cubic Co3O4: theory against experiment

Debye temperature: expt.: 525 K (298 K, diffraction, neutron temperature factor) | calculated: PET-OMat-S (machine-learned potential) 562.4 K; r2SCAN+U 604 K; PBEsol 579.5 K
Formation energy: expt.: -854 kJ/mol, or -1.26 eV/atom (formation enthalpy, 298 K); -216.3 kcal/mol, or -1.34 eV/atom (formation enthalpy, spinel, 298 K) | calculated: PBE0 -1.474 eV/atom; LDA -1.369 eV/atom; HSE06 -1.459 eV/atom; r2SCAN+U+rVV10 -1.294 eV/atom; r2SCAN -1.365 eV/atom; LAK -1.516 eV/atom; RPBE -0.875 eV/atom; revPBE -0.883 eV/atom; vdW-DF2 -1.377 eV/atom; PBEsol -1.115 eV/atom; vdW-DF3-opt2 -1.205 eV/atom; PBE+U -1.32 eV/atom; optB88-vdW -1.281 eV/atom; PBE -1.018 eV/atom
Lattice thermal conductivity at 300 K: expt.: 12.8 W/(m K) (thermal conductivity) | calculated: r2SCAN+U 67 W/(m K)
Curie-Weiss temperature: expt.: -115 K (spinel); -53 K (spinel, fit with temperature-independent susceptibility term); -110 K (spinel) | calculated: r2SCAN+U -74 K; r2SCAN+U fit to orders -74 K
Volume: expt.: 9.43 Å³/atom (301 K, diffraction); 9.37 Å³/atom (diffraction); 9.43 Å³/atom (296 K, diffraction) | calculated: revTPSS 9.35 Å³/atom; PBE0 9.33 Å³/atom; PBEsol 9.078 Å³/atom; B3LYP 9.61 Å³/atom; CHGNet 0.3.0 (machine-learned potential) 9.675 Å³/atom; vdW-DF2 10.16 Å³/atom; LDA 8.77 Å³/atom; HSE06 9.33 Å³/atom; PBE 9.469 Å³/atom; MS2 9.37 Å³/atom; PET-OMat-S+D3(BJ) (machine-learned potential) 9.453 Å³/atom; optB86b-vdW 9.31 Å³/atom; r2SCANh 9.28 Å³/atom; r2SCAN 9.3 Å³/atom
Highest zone-center phonon (calculated without LO-TO splitting): expt.: 691 cm⁻¹ (spinel, 312 K, A1g, Raman-active modes only); 690 cm⁻¹ (roughly, at room temperature, by Raman scattering, on a polycrystal); 689.6 cm⁻¹ (polycrystal, 295 K, Raman); 688 cm⁻¹ (cubic spinel, powder, Raman spectroscopy) | calculated: PBE0 742 cm⁻¹; PBEsol 639 cm⁻¹; vdW-DF3-opt2 631 cm⁻¹; r2SCANh 721 cm⁻¹; PBEsol, harmonic, on the crystal relaxed again in that 643 cm⁻¹; LAK 675 cm⁻¹; optB88-vdW 632 cm⁻¹; vdW-DF2 602 cm⁻¹; LDA 658 cm⁻¹; PBE 619 cm⁻¹; HSE06 740 cm⁻¹; r2SCAN 687 cm⁻¹; PBEsol+U 697 cm⁻¹; BEEF-vdW 617 cm⁻¹
Shear modulus: expt.: 83.7 GPa (polycrystal, 295 K, resonant ultrasound spectroscopy) | calculated: PBE+U 84.2 GPa; PBE 82.5 GPa; revPBE 81.6 GPa; PBE0 97.8 GPa; optB86b-vdW 80.6 GPa; HSE06 97.6 GPa; vdW-DF-cx 80 GPa; r2SCAN+U 89 GPa; PET-OMat-S (machine-learned potential) 76.32 GPa; PBEsol 82.28 GPa; AM05 81.5 GPa; LDA 83.7 GPa; r2SCAN+rVV10 88.1 GPa; r2SCAN 90 GPa
Young's modulus: expt.: 219 GPa (polycrystal, 295 K, resonant ultrasound spectroscopy) | calculated: PBEsol 221 GPa; AM05 218 GPa; r2SCAN+U 235 GPa; r2SCAN 238 GPa; vdW-DF-cx 215 GPa; PBE 218 GPa; r2SCAN+D4 238 GPa; PBE0 258 GPa; RPBE 213 GPa; vdW-DF2 212 GPa; HSE06 257 GPa; LDA 226 GPa; PBE+U 222 GPa; PET-OMat-S (machine-learned potential) 202.2 GPa
Poisson's ratio: expt.: 0.308 (polycrystal, 295 K, resonant ultrasound spectroscopy) | calculated: HSE06 0.316; PBE 0.323; PBE0 0.317; HSEsol 0.326; vdW-DF-cx 0.341; BEEF-vdW 0.317; r2SCAN 0.326; rev-vdW-DF2 0.332; PBEsol 0.341; optB86b-vdW 0.335; vdW-DF2 0.304; r2SCAN0 0.309; LDA 0.352; LAK 0.319
Lattice constant a: expt.: 8.066 Å (spinel) | calculated: HSE06 8.055 Å; HSEsol 7.978 Å; PBEsol 7.975 Å; r2SCAN 8.045 Å; PBE0 8.054 Å; PBE+U 8.163 Å; BLYP 8.205 Å; r2SCAN+rVV10 8.023 Å; LDA 7.89 Å; PBE 8.094 Å; rVV10 8.155 Å; vdW-DF-cx 8.013 Å; LAK 8.16 Å; revPBE 8.161 Å